DFT results

At the r2SCAN+D3(BJ) level, Cd1 Li1 Na1 O4 Ti1 in #82 (remark: doubtful: the cell and its end members may not have kept one structure) shows an enthalpy of mixing ΔH_mix from the I-4 end members Na2CdTiO4 and Li2CdTiO4 of -4.936 meV/atom.
At the r²SCAN level, Na4 P2 Ra1 in #166 shows an electron effective mass of 0.15 m0.
At the r²SCAN level, ScNaSSe in R3m shows a volume per atom of 24.0 Å3/atom.
At the PBEsol level, Al1 Pd1 in #198 shows a polycrystalline longitudinal elastic wave velocity vl of 5.857 km/s, an isotropic aggregate VS of 3.094 km/s and a Debye temperature from elastic constants of 424.5 K.
According to r2SCAN+SOC, Ag1 Au1 In1 Pd1 in #119 has a density of states within about 0.2 eV of the Fermi energy of 0.359 states/eV per atom and an avg. Fermi velocity vF of 9.996 10⁵ m/s.
At the DD-RSH-CAM level, ordered FrMnBr0.5Cl2.5 in #38 (remark: not the ground state) shows a calculated band gap Eg of 6.77 eV.
According to r²SCAN, Cs1 O8 S2 Y1 in #164 has a min. optical phonon freq. at Γ (imag. as negative) of -56.33 cm-1, a mean electronic dielectric constant ε∞ of 2.318, a n∞ (orientational average) of 1.523 and an optical anisotropy Δn (ne − no) of -0.017.
At the HSE06 level, Al2 Hf1 Pd1 in #123 shows a min. optical phonon freq. at Γ (imag. as negative) of 110.1 cm-1.
According to r²SCAN, ordered Mg0.5Hg0.5S in #166 (biaxially strained by +0.5% in the (0001) plane) has a min. optical phonon freq. at Γ (imag. as negative) of 83.83 cm-1, a mean electronic dielectric constant ε∞ of 5.321, a n∞ (orientational average) of 2.307 and an optical anisotropy Δn (ne − no) of 0.812.
According to r2SCAN+D3(BJ), ordered Al0.5In0.5N in #115 (+3% [100] uniaxial strain) has a min. optical phonon freq. at Γ (imag. as negative) of 213.8 cm-1, a mean electronic dielectric constant ε∞ of 5.690 and a n∞ (orientational average) of 2.385.
According to r²SCAN, ordered Cs0.5Rb0.5Br0.75I0.25 in #65 has a density of 3.487 g/cm³, an average nearest-neighbor distance of 3.586 Å, an a-axis length of 10.24 Å, a cell length b of 14.62 Å, a unit-cell parameter c of 5.112 Å and an average nearest-neighbor distance around Rb (CN = 6) of 3.631 Å.
At the PBEsol level, ordered LaGaTe0.5Se1.5 in #6 shows a GH of 38.99 GPa, a Young's modulus E in the Hill approximation of 97.00 GPa, a highest Gamma-point phonon wavenumber of the calculated cell of 209.2 cm-1, an enthalpy of mixing ΔH_mix from the Pmc21 end members LaGaSe2 and LaGaTe2 of 1.258 meV/atom, an isotropic Poisson ratio (VRH) of 0.244 and a polycrystalline longitudinal elastic wave velocity vl of 4.199 km/s.
According to PBEsol, Ta8AlGaGe2 in P422 (+2.4% biaxial strain in the (001) plane) has a density of states within about 0.4 eV of the Fermi energy of 0.624 states/eV per atom, a strain energy of 22.17 meV/atom and a mean in-plane stress (negative in compression) of 8.781 GPa.
At the BEEF-vdW level, Ca1 K2 S4 Zr1 in #10 shows a volume per atom of 25.5 Å3/atom.
At the SevenNet-0 (machine-learned potential) level, Ga1 Ni2 Y1 in #194 shows a formation energy per atom of -0.57 eV per atom.
At the PET-MAD-S 1.6 (machine-learned potential) level, Li1 Mg1 Pt1 Sb1 in #216 shows a min. optical phonon freq. at Γ (imag. as negative) of 85.71 cm-1.
At the BEEF-vdW level, H1 Sn1 Zr3 in #221 (remark: without LO-TO splitting) shows a highest optical phonon frequency at Γ of 908 cm-1.
According to PBEsol, CaTiF6 (calcium fluorotitanate) in #225 has a volume per atom of 17.4 Å3/atom. Experimentally, CaTiF6 (R-3m) has a volume of 16.99 Å³/atom (diffraction).
At the r²SCAN level, Ge1 O8 Ti1 Zr2 in #47 shows an average nearest-neighbor distance around Ti (CN = 6) of 2.007 Å.
According to rSCAN, C1 Hf2 Te1 in #166 has a calculated band gap Eg of 0.00 eV.
At the PET-OMAD-S (machine-learned potential) level, ordered ZnS0.25Se0.75 in #156 (biaxially strained by -0.5% in the (0001) plane) shows a volume per atom of 21.4 Å3/atom.
At the HSE06 level, Ag1 Nb1 Zr1 in #107 (at the lattice parameters of HfZrAg) shows a calculated band gap Eg of 0.00 eV.
According to PET-OMAD-S (machine-learned potential), PbZnSeTe in Cc has a volume per atom of 28.2 Å3/atom.
At the optB86b-vdW level, ε-bismuth sesquioxide (biaxially strained by +3% in the (100) plane) shows a calculated band gap Eg of 2.45 eV. As measured, unstrained Bi2O3 (α, monoclinic, P21/c) has a band gap of 2.8 eV.
At the r2SCAN+SOC level, Pb5 Si3 in #38 shows a volume per atom of 32.2 Å3/atom.
According to r²SCAN, C3 Mo1 V1 W1 in #174 has a volume per atom of 10.0 Å3/atom.
According to r²SCAN, Mo5 W1 in #123 has a phonon-induced electrical resistivity parallel to the basal plane at 300 K of 6.048 μΩ·cm, a c-axis electron-phonon resistivity at 300 K of 6.375 μΩ·cm, a total EPC strength λ of 0.394 and a 300 K electron mean free path of 12.74 nm.
At the vdW-DF3-opt1 level, Ni3 Sn1 in #194 shows a volume per atom of 12.5 Å3/atom. When it is measured, the volume is 12.89 Å³/atom (diffraction).
According to PBEsol, Pd1 Sn1 Zr1 in #216 (remark: without LO-TO splitting) has a highest optical phonon frequency at Γ of 200 cm-1.
At the r²SCAN level, Ba4NaCuO6 in C2/m shows a formation energy per atom of -2.26 eV per atom.
According to LDA, Cu4 Fe1 In1 in #216 (remark: not the ground state) has a calculated band gap Eg of 0.00 eV.
According to r²SCAN, S1 Sc2 in #129 (+1.5% biaxial strain parallel to (100), zero out-of-plane strain) has an average nearest-neighbor distance of 2.561 Å, a shortest Sc–neighbor distance in the first coordination shell of 2.553 Å and a maximum first-shell bond length around scandium of 2.613 Å.